Calculated properties

Formula, Symmetry, Case, lab value, Theory, Remark, Calculated widest gap near the Fermi level [eV], Calculated gap between filled and empty levels [eV]
B2Al3P4As, R3m, -, -, HSE06 hybrid DFT, -, 1.185, 1.185
Ge2As2Te5, P-3m1, "neutral Ge-on-As antisite, 36-atom cell", -, rev-vdW-DF2, -, 0.229, 0.000
La2NiZnO6, R-3, "neutral La on the Ni site, 40-atom simulation cell", -, DFT (PBE), -, 0.335, 0.000
WMoS2Te2, P3m1, "Cr substituting for W, 1 in 4", -, rev-vdW-DF2, doubtful, 0.448, 0.448
BiSbTe3, R3m, -, -, HSEsol, -, 0.403, 0.403
In3GaP4, R3m, "neutral In monovacancy (site 2 of 3), 32-atom simulation cell", "In0.75Ga0.25P (P63mc): band gap 1.6 eV (nanostructure, 10 K, photoluminescence assigned to band-to-band emission)", DFT (PBEsol), "doubtful: the moment doesn't fit the electron count, so bands are partly filled on this k-mesh", 0.315, 0.000
WMoS3Se, R3m, "Sb-for-Se substitution, -1.5% biaxial strain in the (0001) plane (indexed on the ordered cell), 1 in 4", -, DFT-LDA, "doubtful: the moment doesn't fit the electron count, so bands are partly filled on this k-mesh", 0.666, 0.000
InGaSc2N4, P3m1, "neutral interstitial Sc, 32-atom simulation cell", -, DFT (PBE), -, 0.703, 0.000
Li2NbBiO6, R3, -, -, DFT (PBE), -, 2.195, 1.478
Sc3GaAl2N6, P1, -, -, DFT (PBEsol), -, 2.568, 2.568
WMoS3Te, P3m1, "As-for-S substitution (site 1 of 3), site fraction 1/12", -, DFT-LDA, -, 0.273, 0.000
GeSi2N4, Cc, "neutral interstitial Si, 28-atom simulation cell", -, HSE06@PBE, -, 2.513, 2.513
2H-tungsten(IV) selenide, -, -, "band gap 1.2 eV (2H, bulk, indirect)", HSE06@PBE, -, 1.310, 1.310
HfSnS4, P-3m1, -, -, r²SCAN+D3(BJ)-ATM, -, 1.423, 1.423
In2Ga4SeS5, -, two-dimensional crystal, -, DFT (PBEsol), -, 1.519, 1.519
PbSi4C5, I-4, "N-for-C substitution (4-fold site), x_N = 20%", -, PW91, -, 2.175, 0.000
SiGe5N8, I-4, -, -, HSE06@PBE, -, 3.748, 3.748
LuScSi2O7, C2, "neutral Si monovacancy, 33-atom simulation cell", -, r2SCAN meta-GGA, -, 3.449, 0.988
HfSSe, P3m1, "neutral Hf monovacancy, 27-atom simulation cell", -, PBE+D3(BJ), -, 1.051, 1.051
In2Al3As5, Cm, -, -, LAK, -, 1.695, 1.695
Al2PAs, P-4m2, "neutral P vacancy (site 1 of 2), 24-atom cell", -, HSE06+D3(BJ), -, 1.150, 0.000
α-sodium aluminum dioxide, -, "Cd-for-Al substitution, +1.2% biaxial strain in the (0001) plane (indexed on the ordered cell), 1 in 7", -, DFT (PBE), -, 3.577, 0.000
hafnium chloronitride, R-3m, "neutral interstitial Li, 24-atom supercell, +1.6% in-plane biaxial strain, (0001)-oriented in the ordered crystal's frame", "undoped HfNCl (β, R-3m): band gap 3.5 eV (indirect, approximate)", r²SCAN+rVV10, -, 2.428, 0.000
B2 caesium chloride, -, -, band gap 8.3 eV, HSE06@PBE, -, 6.644, 6.644